DFT results

Calculations on 2H-zinc monosulfide ([11̄00]–[0001] shear strain: +4.5%) with HISS (remark: without LO-TO splitting) yield a highest-frequency Γ mode without LO–TO splitting of 347 cm^-1. As measured, unstrained ZnS (F-43m) has a highest zone-centre phonon of 278 cm⁻¹ (at 16 K, by Raman scattering).
With PET-OMat-S (machine-learned potential), we obtain for rhombohedral AlSc₂YN₄ [R3̄m] (ε_biax = -0.8% in the (101̄0) plane) (remark: without LO-TO splitting) a highest-frequency Γ mode without LO–TO splitting of 654 cm^-1.
With PET-OMat-S (machine-learned potential), we obtain for orthorhombic ordered Na₀.₈Li₀.₂I [Immm] (remark: without LO-TO splitting) a highest-frequency Γ mode without LO–TO splitting of 197 cm^-1.
Calculations on rhombohedral ordered In₀.₆Al₀.₄As₀.₆Sb₀.₄ [R3m] (ε_biax = +1.5% in the (101̄0) plane) with DFT (PBEsol) (remark: without LO-TO splitting) yield a highest-frequency Γ mode without LO–TO splitting of 342 cm^-1.
With DFT (PBEsol), we obtain for HfZrAsP [R3m] (remark: without LO-TO splitting) a highest-frequency Γ mode without LO–TO splitting of 388 cm^-1.
Calculations on Zn7Se2Te5 [C2/m] with MACE-MPA-0 (machine-learned potential) (remark: without LO-TO splitting) yield a highest-frequency Γ mode without LO–TO splitting of 211 cm^-1.
Calculations on orthorhombic GaVTa [Imma] (ε_biax = -0.5% in the (100) plane) with hybrid DFT (HSE06) (remark: without LO-TO splitting) yield a highest-frequency Γ mode without LO–TO splitting of 411 cm^-1.
With PET-OMat-S (machine-learned potential), we obtain for tetragonal Ni₂ZrSi₂ [I4/mmm] (with the lattice vectors of TaNi₂Si₂) (remark: without LO-TO splitting) a highest-frequency Γ mode without LO–TO splitting of 519 cm^-1.